C6H5N2O6Rb (P21/c): calculated and measured properties

Volume: expt.: 11.29 Å³/atom (293 K, diffraction) | calculated: r2SCAN+rVV10 10.59 Å³/atom